Q: What does HSE06 give for Be3HgS2Te2 (Cm)?
A: The V/N is 22 A^3/atom.

Q: What does PBEsol give for SrBa2F6 (Immm)?
A: The V/N is 18 A^3/atom.

Q: What does r²SCAN give for PbSi5 (C2/m)?
A: The V/N is 23 A^3/atom.

Q: What does mBEEF give for L12 Co3Ta (Pm-3m)?
A: The V/N is 11 A^3/atom.
Measurements on it find a volume of 12.36 Å³/atom (diffraction).